{"formula": "CuRhZrS4 (copper rhodium zirconium sulfide)", "sg": "P4_122", "xc": "HSE06 hybrid DFT", "computed minimum direct energy gap [eV]": 1.55, "bandgap calculated with spin–orbit coupling (SOC) [eV]": 1.53}
{"formula": "AlCrO3 (aluminum chromium oxide)", "sg": "P6_3/mmc", "xc": "HSE06 hybrid DFT", "computed minimum direct energy gap [eV]": 5.15}
{"formula": "Sc-Os-Al compound Sc2Os3Al", "sg": "P6_3/mmc", "xc": "r2SCAN meta-GGA", "V/N [Å3/atom]": 16}
{"formula": "(01-12) KIrSeS surface", "sg": "P-3m1", "xc": "r2SCAN meta-GGA", "surface energy σ [J/m2]": 0.6}
{"formula": "KSr4P2I3", "sg": "R-3m", "case": "start: r²SCAN", "xc": "G₀W₀@r2SCAN", "minimum direct gap from r²SCAN-based G₀W₀ [eV]": 3.12, "difference between the direct and fundamental band gaps (G0W0 from r2SCAN) [eV]": 0.07}
{"formula": "Zn2InGaO5 (zinc indium gallium oxide)", "sg": "R3m", "experiment": "Zn2InGaO5 (P63/mmc): band gap = 3.23 eV (powder, optical gap)", "xc": "r2SCANh", "computed minimum direct energy gap [eV]": 2.58, "ρ_calc [g/cm3]": 6.30, "signed distance to the hull of all other phases (positive above) [meV/atom]": 37}
{"formula": "CuIn2AsTe2", "sg": "I-4m2", "xc": "r2SCAN+rVV10", "ΔH_f [eV/atom]": -0.3}
{"formula": "Fe4GaSb (iron gallium antimonide)", "sg": "P3m1", "xc": "r2SCAN meta-GGA", "V/N [Å3/atom]": 14}
{"formula": "WOTe7Cl5", "sg": "Pcca", "xc": "HSE06 hybrid DFT", "computed minimum direct energy gap [eV]": 1.36}
{"formula": "MgNiMn3O8", "sg": "R-3m", "xc": "r2SCAN+U", "ΔH_f [eV/atom]": -1.9}
{"formula": "Mo3Ni20B6 (molybdenum nickel boride)", "sg": "Imm2", "case": "(110) slab, nonmagnetic calculation", "xc": "r2SCAN meta-GGA", "work function φ [eV]": 5.0}
{"formula": "SnV2O7 (tin vanadium oxide)", "sg": "Pa-3", "xc": "r2SCAN meta-GGA", "ΔH_f [eV/atom]": -2.3}
{"formula": "Hf3Os2AuIn", "sg": "Cmmm", "xc": "revTPSS", "ρ_calc [g/cm3]": 16.01, "electronic density of states at the Fermi level N(E_F) [per eV per atom]": 0.42}
{"formula": "Hf3CBi", "sg": "Cmcm", "xc": "r2SCAN meta-GGA", "ΔH_f [eV/atom]": -0.6}
{"formula": "Zn2(NH2)F3", "sg": "Cmcm", "xc": "HSE06 hybrid DFT", "computed minimum direct energy gap [eV]": 5.12, "ρ_calc [g/cm3]": 3.19}
{"formula": "Ba2AgGaO4 (barium silver gallium oxide)", "sg": "P4/mmm", "case": "(210) slab", "xc": "r2SCAN meta-GGA", "surface energy σ [J/m2]": 0.8}
{"formula": "Fe16Co32Si15 (iron cobalt silicide)", "sg": "Im-3m", "xc": "r2SCAN meta-GGA", "compression modulus [GPa]": 231}
{"formula": "HfZr2Ag2N2 (hafnium zirconium silver nitride)", "sg": "R-3m", "xc": "r2SCAN meta-GGA", "net magnetization [μB/atom]": 0.0}
{"formula": "BS", "sg": "P-3c1", "experiment": "BS (rhombohedral layered r-BS, R-3m): band gap = 3.1 eV (powder, 300 K, UV-visible absorption spectroscopy)", "xc": "rev-vdW-DF2", "computed VBM–CBM gap [eV]": 2.3}
{"formula": "BaSc2Te4", "sg": "Pnma", "case": "(100) surface", "xc": "the study of adsorption in HSE06+D4 (starting from r2SCAN's structures)", "HSE06-D4 adsorption energy of CO [eV]": -0.74}
{"formula": "Zr7Nb2N9 (zirconium niobium nitride)", "sg": "Fm-3m", "xc": "r2SCAN meta-GGA", "electronic density of states at the Fermi level N(E_F) [per eV per atom]": 0.371}
{"formula": "Sc27GeN24", "sg": "P4/mmm", "xc": "r2SCAN meta-GGA", "elongation of the crystal's equilibrium form": 1, "Wulff shape flatness": 1.15, "percentage of total facet area from the dominant form in the equilibrium morphology [%]": 61, "weighted surface energy γ̄ (Wulff shape) [J/m2]": 1.26, "formation energy ΔE_f for a 5 nm crystallite [eV/atom]": -1.906, "sphericity of the equilibrium crystal shape": 0.81}
{"formula": "AlTiNbO6 (aluminum titanium niobium oxide)", "sg": "I4", "xc": "HSE06 hybrid DFT", "computed minimum direct energy gap [eV]": 4.54}
{"formula": "ScCo2Si2", "sg": "I4/mmm", "case": "(103) surface, no spin", "xc": "r2SCAN meta-GGA", "surface energy σ [J/m2]": 2.1}